Computed values

## TaTiNbMo₅ (space group I4mm, #107)
optPBE-vdW results
theoretical band gap: 0.00 eV

## La₂Y₂PtCu₃ (space group Pmm2, #25), ordered, space group Pmm2, 50% unlike pairs
HSE results
theoretical band gap: 0.00 eV

## RhZn13 (space group C2/m)
GGA-PBEsol results
mass density: 8.034 g cm⁻³
average nearest-neighbor distance ⟨d_NN⟩: 2.512 Å
a: 10.71 Å
b: 7.424 Å
cell length c: 5.050 Å
lattice angle β of the conventional cell: 101.3 deg
lab value: a = 10.908, b = 7.537, c = 5.127 Å (single crystal, single-crystal X-ray diffraction, on the paper's own axes)

## Mg₃InSn₄ (space group Pmmm, #47)
r²SCAN results
mass density: 5.677 g cm⁻³
average nearest-neighbor distance ⟨d_NN⟩: 3.138 Å
a: 4.330 Å
b: 4.543 Å
cell length c: 9.854 Å
mean bond length between the In site and its 12 nearest neighbours: 3.289 Å